Calculated properties

HSE06 hybrid DFT run on chalcopyrite CuGaTe2 [I-42d] finished: volume = 28 Å³/atom
HSE06 hybrid DFT run on Sr5Bi2O2 [Ima2, No. 46] finished: volume = 30 Å³/atom
r2SCAN meta-GGA run on Sc2RuCu [P4/mmm, No. 123] finished: volume = 17 Å³/atom
HSE06 hybrid DFT run on NaLiGa2Si4O12 [C2, No. 5] finished: volume = 10 Å³/atom
r2SCAN meta-GGA run on Pd3S2 [R32, No. 155] finished: volume = 17 Å³/atom
r²SCANh run on Ba3V4O13 [C2/c] finished: volume = 17 Å³/atom; vs measured: volume 16.68 Å³/atom (diffraction)
r²SCAN+rVV10 run on TaVC [P3m1, No. 156] finished: volume = 12 Å³/atom
r²SCAN+U run on RbBaMnO4 [Pnma, No. 62] finished: volume = 17 Å³/atom